Computed values

We ran GFN1-xTB (tight binding) on Al5P2As2Sb (space group C2) and found that its Voigt–Reuss–Hill shear modulus is 30.86 GPa, its isotropic Young's modulus in the Voigt–Reuss–Hill (VRH) scheme is 80.75 GPa, its Poisson's ratio (Voigt–Reuss–Hill average) is 0.308, its empirical-model Hv is 4.660 GPa, its vL (polycrystal) is 5.614 km/s and its transverse wave speed cT in a polycrystalline solid is 2.955 km/s.

We ran PBEsol+SOC on RbMnSb (space group P4/nmm) (remark: not the ground state) and found that its DOS within ~0.2 eV of EF is 0.719 states/eV per atom, its largest on-site spin moment is 3.761 μ_B and its max. abs. orbital moment on a single atom is 0.052 μ_B. In the lab, it shows an ordered moment of 4.22 μB (for Mn, at 9.9 K, by neutron diffraction).